PBE predicts that NbO4Ti in No. 119 (+0.8% biaxial strain in the (001) plane) has a magnetization M of 0.10 μB per atom.
PBEsol predicts that Ba2TaRuO6 in P4/mmm has a magnetization M of 0.07 μB per atom.
PBEsol gives AlGaMn2Pb2 in No. 99 a magnetization M of 0.77 μB per atom.
PBE predicts that NbO6Sr2V in No. 123 (-2.25% biaxial strain in the (001) plane) has a magnetization M of 0.16 μB per atom.
LDA predicts that nickel in No. 227 (remark: doubtful) has a magnetization M of 0.32 μB per atom. Measurements on Ni (Fm-3m) find a saturation moment per atom of 0.606 μB (extrapolated to 0 K).
r2SCAN gives S9SeSn4V in No. 156 (+2.4% biaxial strain in the (0001) plane) a magnetization M of 0.07 μB per atom.
PBE+rVV10L gives Cu3Au-type NiPt3 (-1.2% biaxial strain in the (110) plane) a magnetization M of 0.00 μB per atom.
vdW-DF-C09 predicts that HfS4V in No. 187 (spins ferromagnetic) has a magnetization M of 0.10 μB per atom.
PBEsol gives a sheet of MnPO3 (remark: not the ground state) a magnetization M of 1.00 μB per atom.
optB88-vdW predicts that NiAs-type chromium monotelluride (+1% uniaxial strain along [11-20]) has a magnetization M of 1.97 μB per atom. When unstrained CrTe (hexagonal pyrrhotite structure, P63/mmc) is measured, the saturation moment per atom is 1.2 μB (0 K).
PBE+U predicts that CoCs2KO3 in No. 14 has a magnetization M of 0.00 μB per atom.
PBE predicts that B2Mn5P in No. 140 has a magnetization M of 1.01 μB per atom. Experiment gives B2Mn5P (I4/mcm) a saturation moment per atom of 0.6675 μB (polycrystal, 5 K, SQUID magnetometry).